Computed values

| crystal | space group | system | theory | remark | result | experiment |
|---|---|---|---|---|---|---|
| tetragonal LiBiCr$_{2}$O$_{8}$ | I$\bar{4}$, tetragonal | - | r2SCAN+rVV10 | - | volume 11.8 Å³/atom | - |
| SnSe containing 10^20 Na atoms/cm³, grown at 700 °C and anion richness 1 (0 = anion-poor, 1 = anion-rich) | - | - | Our DFT code (r2SCAN) | in holes, at the solubility limit | log10 of the doping limit per cm³ 20.68 | - |
| cubic LiPt$_{2}$Al | Fm$\bar{3}$m, cubic | - | PBE | - | calculated band gap 0.00 eV | - |
| cubic Cu$_{4}$TiSe$_{4}$ | P$\bar{4}$3m, cubic | - | DD-r2SCANH with spin-orbit coupling | - | calculated band gap 2.05 eV | smallest direct gap 1.35 eV (cubic, Cu-disordered, powder, UV-Vis spectrophotometry) |
| hexagonal FeCoAs | P$\bar{6}$2m, hexagonal | - | r2SCAN | - | largest atomic moment 2.81 μB; magnetisation 0.00 T; size of the spin polarisation at Fermi level 0.0 %; lead of parallel spins over the best other order -7 meV per magnetic atom | - |
| Br\|Si3\|H at −1.5% strain with 20×10¹² holes per cm² | - | - | Our DFT code (LDA, charged gate) | - | Stark shift of the gap 30 meV | - |
| cubic cobalt phosphosulfide (CoPS) | P2$_{1}$3, cubic | - | TASK | - | calculated excess of the least direct gap over the band gap in TASK 0.33 eV | - |
| GaSb containing 10^18.16 Zn atoms/cm³, grown at 400 °C and anion richness 0.7 (0 = anion-poor, 1 = anion-rich) | - | - | VASP (PBEsol) | - | log10 of the holes per cm³ 18.65; log10 of the solubility per cm³ 20.55; supersaturation -0.756 eV | - |
| Lu5ScGa10O24 | I-4c2 | - | HSE06 | - | calculated least direct gap 5.25 eV | - |
| orthorhombic mercury(II) chloride (HgCl$_{2}$) | Pnma, orthorhombic | - | HSE06+D3 | - | calculated band gap 4.26 eV | band gap 4.4 eV |
| trigonal EuCd$_{2}$Sb$_{2}$ | P$\bar{3}$m1, trigonal | face: (0 0 1) | r2SCAN+rVV10, with faces that a learned potential relaxed and DFT didn't | - | formation energy of a 5 nm particle, from slabs that a learned potential relaxed and DFT didn't -0.500 eV per atom | - |
| GdBO3 | Pnma | - | r2SCAN | - | calculated least direct gap 4.35 eV | - |
| tetragonal ScTi | P4/mmm, tetragonal | - | r2SCAN | - | calculated band gap 0.00 eV | - |
| Si: silicon with 1 Pt and 3 H added, in charge state +1, structure 42484d | - | - | r2SCAN | - | energy from the start -1.03 eV | - |
| orthorhombic NpAl$_{4}$ | Imma, orthorhombic | - | r2SCAN | - | density 6.04 g/cm³; energy above competing phases -13 meV/atom; cohesive energy 4.06 eV/atom; states at Fermi level 0.33 per eV per atom | density 6.037 g/cm³ (X-ray density) |
| alpha-LiGaO2 | R-3m | - | HSE06 | - | calculated band gap 5.88 eV | LiGaO2 (Pna21): band gap 5.6 eV (powder, optical band gap) |
| rhombohedral lead metastannate (PbSnO$_{3}$) | R$\bar{3}$, rhombohedral | - | r2SCAN+rVV10 | - | volume 16.4 Å³/atom | PbSnO3 (Fd-3m): volume 15.39 Å³/atom (diffraction) |
| tetragonal EuSF | P4/nmm, tetragonal | - | r2SCAN | the magnetic order is undecided | largest atomic moment 6.28 μB; magnetisation 1.32 T; size of the spin polarisation at Fermi level 98 %; lead of parallel spins over the best other order 4 meV per magnetic atom | - |
| rhombohedral CuZn$_{2}$ScS$_{4}$ | R3m, rhombohedral | - | r2SCAN | - | formation energy -1.15 eV/atom | - |
| tetragonal BaCrBeP$_{2}$ | I$\bar{4}$m2, tetragonal | - | r2SCAN | - | density 4.39 g/cm³; energy above competing phases 73 meV/atom; cohesive energy 4.00 eV/atom; states at Fermi level 0.35 per eV per atom | - |
| cubic BaAl$_{2}$ | Fd$\bar{3}$m, cubic | - | PBE | - | magnetic moment 0.00 μB/atom | - |
| ZrVAs | I4/mmm | (001) surface | r2SCAN | - | barrier to splitting gaseous H2 in r2SCAN 0.11 eV; barrier to splitting adsorbed H2 in r2SCAN 0.47 eV; transition-state energy for splitting H2 in r2SCAN 0.11 eV; adsorption energy of whole H2 in r2SCAN -0.36 eV; energy of H2's fragments side by side in r2SCAN -0.42 eV | - |
| trigonal PbHg$_{3}$Si$_{2}$F$_{18}$ | P$\bar{3}$, trigonal | - | HSE06+D3 | - | calculated band gap 4.12 eV | - |
| Sb solute in Cu under +1 GPa at T = 290 °C | - | - | PBEsol barriers and modes in the five-frequency model | positive pressure is hydrostatic tension | log10 of the solute's D in cm²/s -16.95 | - |